We ran rev-vdW-DF2 on hexagonal-diamond germanium (No. 194) (+2.4% equibiaxial strain in (0001)) (remark: without LO-TO splitting) and found that its highest-frequency Γ mode without LO–TO splitting is 275 1/cm. Experimentally, unstrained Ge (4-layer polytype, P63/mmc) has a highest zone-centre phonon of 299 cm⁻¹ (powder, Raman).

When CaSrZr2O6 (Amm2) is calculated with rigid-ion Morse (force field) (remark: without LO-TO splitting), the highest-frequency Γ mode without LO–TO splitting is 909 1/cm.

We ran GFN1-xTB (tight binding) on tetragonal GeSi2 (No. 119) (remark: without LO-TO splitting) and found that its highest-frequency Γ mode without LO–TO splitting is 433 1/cm.

We ran DFT (PBE) on tetragonal ordered Zr0.75Ti0.25O2 (No. 121) (remark: without LO-TO splitting) and found that its highest-frequency Γ mode without LO–TO splitting is 719 1/cm.

When Cu2InGaO4 (P-3m1) is calculated with r²SCAN+rVV10 (remark: without LO-TO splitting), the highest-frequency Γ mode without LO–TO splitting is 748 1/cm.

When CaPbGe2O6 (P4/mmm) is calculated with MACE-MPA-0 (machine-learned potential) (remark: without LO-TO splitting), the highest-frequency Γ mode without LO–TO splitting is 688 1/cm.

We ran MACE-MPA-0 (machine-learned potential) on CoNiGeSi (Pm) (remark: without LO-TO splitting) and found that its highest-frequency Γ mode without LO–TO splitting is 341 1/cm.

When cubic Sr3CdF8 (No. 221) is calculated with DFT (PBE) (remark: without LO-TO splitting), the highest-frequency Γ mode without LO–TO splitting is 349 1/cm.

We ran DFT (PBEsol) on TaGa3 (I4/mmm) (-1% biaxial strain in the (001) plane) (remark: without LO-TO splitting) and found that its highest-frequency Γ mode without LO–TO splitting is 240 1/cm.

When zinc-blende aluminum monophosphide (No. 216) is calculated with GFN1-xTB (tight binding) (remark: without LO-TO splitting), the highest-frequency Γ mode without LO–TO splitting is 369 1/cm. As measured, it has a zone-centre TO phonon of 54.5 meV, or 440 cm⁻¹ (zincblende).

When Bi2OSCl2 (P-4m2) is calculated with r²SCAN+D4 (remark: without LO-TO splitting), the highest-frequency Γ mode without LO–TO splitting is 372 1/cm.

When tetragonal ordered In0.5Ga0.5N (No. 115) (uniaxially strained by +3% along [001]) is calculated with DFT-LDA (remark: without LO-TO splitting), the highest-frequency Γ mode without LO–TO splitting is 632 1/cm.